{"formula": "Bi2InSbS2Te4", "sg": "Pm, No. 6", "xc": "PBE+D3(BJ)", "mean atomic volume [A^3/atom]": 29.4}
{"formula": "hexagonal Rb3Sb", "sg": "P63/mmc", "xc": "GGA-PBEsol", "mean atomic volume [A^3/atom]": 47.6}
{"formula": "SnSi", "sg": "Imm2", "xc": "GGA-PBE", "mean atomic volume [A^3/atom]": 27.7}
{"formula": "ordered ZnInSe1.5S0.5", "sg": "P4/mmm, No. 123", "xc": "PET-OMat-S (machine-learned potential)", "mean atomic volume [A^3/atom]": 21.9}
{"formula": "MnP-type chromium phosphide", "lab value": "volume = 12.47 Å³/atom (diffraction)", "xc": "GGA-PBEsol", "mean atomic volume [A^3/atom]": 11.8}
{"formula": "ordered Hg0.5Zn0.5Te", "sg": "P3m1, No. 156", "xc": "Stillinger-Weber (force field)", "mean atomic volume [A^3/atom]": 30.9}
{"formula": "Zn2TiSnO6", "sg": "R3, No. 146", "xc": "rigid-ion Morse (force field)", "mean atomic volume [A^3/atom]": 10.6}
{"formula": "antiperovskite Rb3AuO", "sg": "Pm-3m", "lab value": "volume = 33.29 Å³/atom (diffraction)", "xc": "PW91", "mean atomic volume [A^3/atom]": 35.1}